Simulation summary

- MgIn2Te4 (space group I-4): r2SCAN+rVV10 bulk modulus K 28 GPa
- Er4O4S3 (space group Amm2): r2SCAN+rVV10 (remark: 4f levels left out) theoretical band gap 2.33 eV
- ZnC₂O₄N₄H₆ (zinc hydrazinecarboxylate) (space group Pc): r2SCAN+rVV10 total magnetic moment per atom 0.00 μB/atom
- MgSn₂O₅ (space group Cmcm): r²SCAN effective hole mass mh* along the direction of largest mass 16.27 m_0, vertical energy spacing from the valence band edge to the next band below 0.35 eV, smallest energy separation to the next band among states near the valence band maximum 0.14 eV, energy separation between the VBM and the opposite-spin valence band edge 0.00 eV
- Ba₂Zr₇O₁₆ (space group R3̄): r²SCAN largest principal value of the r2SCAN BTE lattice thermal conductivity tensor at 300 K 5.93 W/mK
- Cd₄O₃(OH)₂ (space group P3̄m1): r²SCAN electronic part of the relative permittivity at the r²SCAN level 4.71
- AgZnGaS3 (space group Cm): Boltzmann equation in r2SCAN+rVV10 fraction of the phonon thermal conductivity carried by interband tunneling at 300 K (r2SCAN BTE) 2.90 %, highest-to-lowest directional ratio of lattice thermal conductivity κl at 300 K obtained by solving the BTE with r2SCAN force constants 1.50, lattice thermal conductivity along the least conductive direction at 300 K (BTE, r2SCAN) 2.40 W/mK, mean phonon Γ/ω at 300 K (r2SCAN BTE) 2.63 %, average lattice thermal conductivity at 300 K from the Boltzmann transport equation with r2SCAN 2.95 W/mK, direction-averaged lattice thermal conductivity κL for 20 nm grains at 300 K from dispersion-corrected r2SCAN 1.149 W/mK
- Mg₂HgTe₃ (space group Imm2), (010) face: r²SCAN surface energy γ 0.30 J/m^2
- CaBi₂O(BO₃)₂ (space group P6₃/m): r2SCAN+rVV10 bulk modulus K 88 GPa
- ZnMnTeO₆ (space group P4₂nm): r2SCAN+U E_f -1.52 eV per atom
- Zn2SiS4 (space group I-42m): HSE theoretical direct gap Eg^dir 4.38 eV
- FePd₂ (space group I4₁/amd): G0W0 from PBEsol inelastic lifetime τ of 2 eV electrons from PBEsol-based G0W0 2.2 fs, hot-electron inelastic scattering length at 2 eV by G0W0 starting from PBEsol 1.9 nm, hot-electron inelastic scattering length at 5 eV by G0W0 starting from PBEsol 1.5 nm, PBEsol+G0W0 quasiparticle lifetime of holes 2 eV below the Fermi level 3.3 fs, hole IMFP at 2 eV from PBEsol-based G0W0 0.7 nm, PBEsol-based G₀W₀ electron inelastic mean free path ratio (majority over minority spin) at 2 eV 11.7
- La4Ti5Si4O22 (space group C2/m): r²SCAN bulk modulus K 161 GPa
- Ho₃IrB₇ (space group Cmcm): anisotropic Eliashberg theory in r2SCAN r2SCAN superconducting critical temperature from the anisotropic Eliashberg equations 0.0 K
- ZrGeTe (space group P4/nmm): r2SCAN+D4 bulk modulus K 47 GPa
- ScHf₂Sn (space group Cmcm): r²SCAN E_f -0.30 eV per atom
- Ga₂V₄O₉ (space group P3̄c1): r2SCAN+rVV10 bulk modulus K 232 GPa
- SrLa₂O₄ (space group Pnma), (100) face: r²SCAN surface energy γ 0.83 J/m^2
- K₆Pb₂O₅ (space group P1̄): HSE theoretical direct gap Eg^dir 3.08 eV
- Rb₃CuTe₂ (space group R3̄c), (112̄0) face: r2SCAN+rVV10 surface energy γ 0.23 J/m^2
- YScSe₃ (space group Cmcm): r2SCAN+rVV10 volume per atom 23.4 A^3/atom
- CaWO₄ (calcium tungstate) (space group I4₁/a): r²SCAN maximum zone-center phonon frequency without the nonanalytic correction 925 cm-1, phonon frequency ω of the strongest Raman-active mode with 120 < ω < 400 cm⁻¹ 333 cm-1, Raman scattering efficiency of the strongest peak in the 120–400 cm⁻¹ range 133.8 10⁻⁹ per cm and steradian, integrated intensity of the strongest Raman peak between 120 and 400 cm⁻¹ relative to the whole spectrum 15 %, total Raman scattering efficiency in the 120–400 cm⁻¹ range (excluding LO modes) 298.4 10⁻⁹ per cm and steradian [experiment: highest zone-centre phonon = 911 cm⁻¹ (room-temperature Raman scattering)]
- Li₂ZnSnTe₄ (space group I4̄2m), temperature: 300, mass of: Li, mass: 107.9: Boltzmann equation in r2SCAN, with Li's mass set to 107.9 relative coherence contribution to the lattice thermal conductivity at 300 K (BTE, r2SCAN, one element's mass changed) 3.00 %, relative weight of four-phonon processes in the scattering of heat-conducting phonons at 300 K after changing the mass of one atomic species (r2SCAN Boltzmann transport) 16.0 %, κ-weighted median phonon MFP at 300 K with mass substitution on one element (Boltzmann transport, r2SCAN meta-GGA) 55.6 nm, κph,a (300 K, r2SCAN BTE, modified mass for one atomic species) 3.41 W/mK, b-axis lattice thermal conductivity at 300 K (BTE, r2SCAN) with the atomic mass of one element changed 3.41 W/mK, r²SCAN Boltzmann transport lattice thermal conductivity κ_lat along c at 300 K with an artificial mass for one element 1.88 W/mK
- TlHPO₃ (space group P2₁/c): HSE theoretical band gap 4.36 eV